DFT results

DFT-PBEsol run on SrLaCoO4 [Cmcm, No. 63] finished: electronic DOS in a window of about ±0.4 eV centered on the Fermi energy = 0.422 states/eV per atom, spin polarization P close to the Fermi level = -58.40 %
DFT (LDA) run on MnFePd3Ni3 [P-4m2, No. 115], -0.5% uniaxial strain parallel to [110] finished: magnetic moment = 1.17 μ_B/atom
SevenNet-0 (machine-learned potential) run on Sc2GaAlO6 [R3] (remark: without LO-TO splitting) finished: highest-frequency Γ mode without LO–TO splitting = 658 cm⁻¹
DFT-PBEsol run on ZrTi2MoN4 [R3m], +1.2% biaxial strain in the (10-10) plane finished: V/N = 10.2 Å³/atom
PET-OMat-S (machine-learned potential) run on Ga3NP2 [P3m1, No. 156] finished: lowest zone-centre optic mode frequency (negative when imaginary) = 71.39 cm⁻¹
SevenNet-0 (machine-learned potential) run on Mg6ZnSn [P4/mmm] finished: V/N = 21.6 Å³/atom
DFT-PBE run on Ca2ZnGe3H2 [Pm, No. 6], +1.6% equibiaxial strain in (100) finished: V/N = 18.2 Å³/atom
DFT-PBE run on CaZn3O4 [Cm, No. 8] finished: theoretical electronic band gap = 1.40 eV
LAK run on TiNbN2 [P4/mmm, No. 123] finished: electronic DOS in a window of about ±0.2 eV centered on the Fermi energy = 0.464 states/eV per atom, average band velocity magnitude at EF = 7.678 10⁵ m/s
PBEsol+D4 run on Na3As [P63/mmc, No. 194], same cell size and shape as Na3Sb finished: lowest zone-centre optic mode frequency (negative when imaginary) = 50.68 cm⁻¹
DFT-PBE run on K6MnSe4 [P63mc, No. 186], non-spin-polarized finished: theoretical electronic band gap = 0.00 eV
r2SCAN+rVV10 run on H-phase Ti2CS (remark: doubtful: it includes the strain energy of another functional's geometry) finished: E_f = -1.50 eV per atom
PET-MAD-S 1.6 (machine-learned potential) run on MoP2 [Cmc21, No. 36], sheared by +1.5% between the [100] and [010] axes finished: E_strain = 1.077 meV/atom, shear component of the stress tensor = 1.574 GPa
PBE+D3(BJ) run on WVS2Se2 [P3m1, No. 156] finished: V/N = 18.2 Å³/atom
rigid-ion Morse (force field) run on Mg4ZnO5 [R-3m], -1% uniaxial strain along [0001] finished: V/N = 9.4 Å³/atom
DFT-PBE run on MnTe [Fm-3m, No. 225] (remark: without LO-TO splitting) finished: highest-frequency Γ mode without LO–TO splitting = 140 cm⁻¹ [measured: MnTe (F-43m): highest zone-centre phonon = 190 cm⁻¹ (film, 17 K, Raman scattering)]